| Formula | Symmetry | System | Method | Remark | Result | observed |
|---|---|---|---|---|---|---|
| HfTeSe₄ | P2/m, No. 10 | two-dimensional (2D) nanosheet, 2 layers | DFT (LDA) | doubtful | harmonic mean of the directional hole effective masses 0.393 m0 | - |
| PdAu8 | I4/mmm | (110) surface, 18.2 Å film | WC | - | workfunction 5.1 eV | - |
| scandium copper selenide (Sc₂CuSe) | Cmcm, No. 63 | (110) facet, 10.8 Å film | DFT-HSE06 | - | density of electronic states g(E) within roughly 0.2 eV on either side of the Fermi level 0.464 states/eV per atom | - |
| MgO | Ibam | Cl substituting for O (site 2 of 3), 1 in 24 | DFT-HSE06 | - | theoretical maximum gap around the Fermi energy 4.402 eV; theoretical ε(lowest unoccupied) − ε(highest occupied) 0.000 eV | undoped MgO (rock-salt, Fm-3m): band gap = 7.8 eV (approximate) |
| (001)-oriented perovskite CdSnO₃ surface | - | 11.0 Å film | HSE03 | - | theoretical bandgap 2.0 eV | bulk CdSnO3 (Pnma): band gap = 3.0 eV (powder) |
| tetragonal WO₃ | P4/ncc, No. 130 | iron at the tungsten position, 1 in 8 | DD-RSH-CAM | doubtful | theoretical maximum gap around the Fermi energy 0.912 eV | undoped WO3 (P21/c): band gap = 2.7 eV |
| Tb₂Pd₂In intermetallic | P4/mbm, No. 127 | - | DFT-PBEsol | - | magnetic moment per atom 2.4 μB/atom | saturation moment per atom = 3.82 μB (in a saturating field, 2 K, magnetisation up to 14 T along the easy c axis) |
| 8H-SiC | - | bromine at the carbon position (site 3 of 4), 3.12% Br | DFT-r2SCAN | - | a 3.104 Å; lattice parameter c 20.29 Å; average distance from the dopant site to its 4 nearest neighbors 2.397 Å; lattice volume change on a per-atom basis 2.394 % | - |
| TiTaNb₆ intermetallic | Amm2, No. 38 | neutral tantalum vacancy, 32-atom cell | DFT-PBEsol | - | density of electronic states g(E) within roughly 0.4 eV on either side of the Fermi level 1.320 states/eV per atom | - |
| Co₂Pt₂Ni₅ intermetallic | C2/m, No. 12 | - | PBEsol+DMFT | - | largest long-lived d-shell local moment in the paramagnetic state 1.417 μB; largest equal-time local magnetic moment of any d shell 1.822 μB; mass enhancement m*/m 2.862 | - |
| Sc₂SbSe | C2/m, No. 12 | - | DFT-PBEsol | - | Debye characteristic temperature from elastic data 340.1 K | - |
| mercury zinc sulfide (Hg₃ZnS₄) | - | (010) slab, about 8 Å thick (on the ordered crystal's own axes) | DFT-PBEsol | - | CBM depth below vacuum 4.7 eV | - |
| Cd3Zn2S5 | Cm | Ga substituting for Cd (site 2 of 3), 1 in 9 | DFT-r2SCAN | - | a 6.901 Å; cell length b 3.989 Å; lattice parameter c 16.77 Å; average distance from the dopant site to its 4 nearest neighbors 2.338 Å; lattice volume change on a per-atom basis -0.482 % | - |
| D03 Fe₃Ga | - | - | PBEsol+DMFT | - | largest long-lived d-shell local moment in the paramagnetic state 2.352 μB; largest equal-time local magnetic moment of any d shell 2.630 μB | - |
| Ag₅Cu₃ intermetallic | Cm, No. 8 | neutral copper vacancy (next to 8 Ag and 4 Cu), 32-atom cell, Cu-rich | AM05 | doubtful: it includes the strain energy of another functional's geometry | formation energy 1.2 eV | - |
| Ni₂CuAl₃ intermetallic | P2₁/m, No. 11 | neutral nickel vacancy (site 1 of 2), 24-atom cell | TM | - | density of electronic states g(E) within roughly 0.4 eV on either side of the Fermi level 0.307 states/eV per atom | - |